Crystal; Space group; Method; Volume per atom [A^3/atom]; lab value
MnF3; C2/c; DFT-HSE06; 13.6; volume 12.55 Å³/atom (diffraction)
CaGeF6; Pna21; DFT-r2SCAN; 13.4; -